DFT results

α-MoO3 [Pnma, orthorhombic], two-dimensional structure, 1-layer slab by HSE06@PBE => calculated minimum direct energy gap 4.150 eV [measured: MoO3 (orthorhombic alpha-MoO3, Pnma): smallest direct gap = 3.2 eV (nanostructure, diffuse reflectance spectroscopy)]
Ge4Bi3SbSe10 [Pm, monoclinic] by DFT-PBEsol => density 6.370 g cm⁻³, mean distance to the closest neighbouring atom 2.649 Å, cell length a 9.017 Å, b 5.711 Å, length of lattice vector c 9.265 Å, cell angle beta (conventional cell) 91.99 °